Computed values

[DFT (r2SCAN)] Sr2PdGa3 (P-6m2): ab-plane electron-phonon resistivity at room temperature = 23.57 micro-ohm cm, phonon-limited electrical resistivity ρ_c at room temperature = 85.67 micro-ohm cm, λ_ep = 0.546, electron mean free path (EMFP) at room temperature = 4.642 nm
[DFT (r2SCAN)] CoNiGe2Si2 (R-3m): ab-plane electron-phonon resistivity at room temperature = 8.643 micro-ohm cm, phonon-limited electrical resistivity ρ_c at room temperature = 10.47 micro-ohm cm, λ_ep = 0.240, electron mean free path (EMFP) at room temperature = 18.82 nm
[DFT (PBEsol)] TaNi6Ga (P4/mmm): ab-plane electron-phonon resistivity at room temperature = 15.38 micro-ohm cm, phonon-limited electrical resistivity ρ_c at room temperature = 19.56 micro-ohm cm, λ_ep = 0.071, electron mean free path (EMFP) at room temperature = 27.85 nm
[DFT (r2SCAN)] hexagonal YPtP (P-6m2): ab-plane electron-phonon resistivity at room temperature = 29.55 micro-ohm cm, phonon-limited electrical resistivity ρ_c at room temperature = 24.15 micro-ohm cm, λ_ep = 0.408, electron mean free path (EMFP) at room temperature = 7.179 nm
[DFT (r2SCAN)] ZrNi2Si2 (I4/mmm): ab-plane electron-phonon resistivity at room temperature = 16.01 micro-ohm cm, phonon-limited electrical resistivity ρ_c at room temperature = 8.677 micro-ohm cm, λ_ep = 0.299, electron mean free path (EMFP) at room temperature = 8.544 nm
[DFT (PBEsol)] Lu2N (P-3m1), on the lattice of Y2N: ab-plane electron-phonon resistivity at room temperature = 38.59 micro-ohm cm, phonon-limited electrical resistivity ρ_c at room temperature = 67.71 micro-ohm cm, λ_ep = 0.490, electron mean free path (EMFP) at room temperature = 3.366 nm
[DFT (PBEsol)] rhombohedral Sr2IrGe (R3m), lattice parameters set to Sr2NiGe values: ab-plane electron-phonon resistivity at room temperature = 33.40 micro-ohm cm, phonon-limited electrical resistivity ρ_c at room temperature = 132.8 micro-ohm cm, λ_ep = 0.785, electron mean free path (EMFP) at room temperature = 4.965 nm
[DFT (r2SCAN)] hexagonal MoRu2 (P63/mmc): ab-plane electron-phonon resistivity at room temperature = 16.18 micro-ohm cm, phonon-limited electrical resistivity ρ_c at room temperature = 20.85 micro-ohm cm, λ_ep = 0.777, electron mean free path (EMFP) at room temperature = 4.421 nm
[DFT (PBEsol)] rhombohedral MgSi2 (R-3m): ab-plane electron-phonon resistivity at room temperature = 35.58 micro-ohm cm, phonon-limited electrical resistivity ρ_c at room temperature = 17.52 micro-ohm cm, λ_ep = 0.612, electron mean free path (EMFP) at room temperature = 6.503 nm
[DFT (r2SCAN)] C15 ZrCo2 (Fd-3m), uniaxial strain ε = -1.6% along [001]: ab-plane electron-phonon resistivity at room temperature = 45.20 micro-ohm cm, phonon-limited electrical resistivity ρ_c at room temperature = 46.01 micro-ohm cm, λ_ep = 0.557, electron mean free path (EMFP) at room temperature = 2.055 nm
[DFT (PBEsol)] hexagonal YAlGa (P-6m2), lattice parameters set to YAlSi values: ab-plane electron-phonon resistivity at room temperature = 19.79 micro-ohm cm, phonon-limited electrical resistivity ρ_c at room temperature = 37.44 micro-ohm cm, λ_ep = 0.437, electron mean free path (EMFP) at room temperature = 6.186 nm
[DFT (PBEsol)] ZrN (R3m): ab-plane electron-phonon resistivity at room temperature = 29.55 micro-ohm cm, phonon-limited electrical resistivity ρ_c at room temperature = 54.78 micro-ohm cm, λ_ep = 0.207, electron mean free path (EMFP) at room temperature = 12.72 nm [measured: ZrN (Fm-3m): electron–phonon coupling constant = 0.627 (by McMillan's formula from the critical temperature); ZrN (cubic (A1), Fm-3m): resistivity = 13.6 μΩ cm; ZrN (fcc, Fm-3m): resistivity = 21 μΩ cm]
[DFT (r2SCAN)] hexagonal Ta3Ti3Ge2Si (P-62m) (remark: doubtful): ab-plane electron-phonon resistivity at room temperature = 111.9 micro-ohm cm, phonon-limited electrical resistivity ρ_c at room temperature = 153.2 micro-ohm cm, λ_ep = 0.418, electron mean free path (EMFP) at room temperature = 2.511 nm
[DFT (r2SCAN)] γ-Nb4N3 (remark: doubtful): ab-plane electron-phonon resistivity at room temperature = 33.74 micro-ohm cm, phonon-limited electrical resistivity ρ_c at room temperature = 42.09 micro-ohm cm, λ_ep = 0.898, electron mean free path (EMFP) at room temperature = 3.349 nm [measured: NbN0.75 (alloy): resistivity = 109 μΩ cm (300 K)]
[DFT (r2SCAN)] tetragonal ScAlSi (I4/mmm), lattice parameters set to ScAlGe values: ab-plane electron-phonon resistivity at room temperature = 23.53 micro-ohm cm, phonon-limited electrical resistivity ρ_c at room temperature = 23.57 micro-ohm cm, λ_ep = 0.397, electron mean free path (EMFP) at room temperature = 7.275 nm
[DFT (r2SCAN)] tetragonal TaAu3 (P4/mmm): ab-plane electron-phonon resistivity at room temperature = 10.47 micro-ohm cm, phonon-limited electrical resistivity ρ_c at room temperature = 18.27 micro-ohm cm, λ_ep = 0.406, electron mean free path (EMFP) at room temperature = 8.508 nm
[DFT (r2SCAN)] CaIrGa3 (I4mm): ab-plane electron-phonon resistivity at room temperature = 23.77 micro-ohm cm, phonon-limited electrical resistivity ρ_c at room temperature = 32.47 micro-ohm cm, λ_ep = 0.761, electron mean free path (EMFP) at room temperature = 4.994 nm
[DFT (r2SCAN)] trigonal W5Mo (P-3m1): ab-plane electron-phonon resistivity at room temperature = 5.122 micro-ohm cm, phonon-limited electrical resistivity ρ_c at room temperature = 5.154 micro-ohm cm, λ_ep = 0.277, electron mean free path (EMFP) at room temperature = 17.88 nm
[DFT (r2SCAN)] tetragonal InTiPt6 (P4/mmm): ab-plane electron-phonon resistivity at room temperature = 26.78 micro-ohm cm, phonon-limited electrical resistivity ρ_c at room temperature = 27.03 micro-ohm cm, λ_ep = 0.240, electron mean free path (EMFP) at room temperature = 7.848 nm
[DFT (PBEsol)] fcc copper, uniaxial strain ε = +1% along [001]: ab-plane electron-phonon resistivity at room temperature = 1.658 micro-ohm cm, phonon-limited electrical resistivity ρ_c at room temperature = 1.651 micro-ohm cm, λ_ep = 0.120, electron mean free path (EMFP) at room temperature = 40.87 nm [measured: unstrained Cu (Fm-3m): resistivity = 1.67 μΩ cm (pure copper), electron–phonon coupling constant = 0.08 (femtosecond pump-probe reflectivity); unstrained Cu (fcc, Fm-3m): resistivity = 1.724 μΩ cm]
[DFT (r2SCAN)] tetragonal AgLaSn (P4/nmm) (remark: doubtful): ab-plane electron-phonon resistivity at room temperature = 54.77 micro-ohm cm, phonon-limited electrical resistivity ρ_c at room temperature = 112.2 micro-ohm cm, λ_ep = 0.223, electron mean free path (EMFP) at room temperature = 7.325 nm
[DFT (r2SCAN)] CdAg (I41/amd): ab-plane electron-phonon resistivity at room temperature = 4.189 micro-ohm cm, phonon-limited electrical resistivity ρ_c at room temperature = 4.868 micro-ohm cm, λ_ep = 0.297, electron mean free path (EMFP) at room temperature = 22.11 nm [measured: CdAg (Pm-3m): resistivity = 6.6 μΩ cm (298 K)]
[DFT (r2SCAN)] WMoRh2 (I4/mmm): ab-plane electron-phonon resistivity at room temperature = 7.113 micro-ohm cm, phonon-limited electrical resistivity ρ_c at room temperature = 6.732 micro-ohm cm, λ_ep = 0.336, electron mean free path (EMFP) at room temperature = 13.48 nm
[DFT (r2SCAN)] Zr2TaIr (P42/mmc): ab-plane electron-phonon resistivity at room temperature = 74.29 micro-ohm cm, phonon-limited electrical resistivity ρ_c at room temperature = 87.96 micro-ohm cm, λ_ep = 1.029, electron mean free path (EMFP) at room temperature = 1.732 nm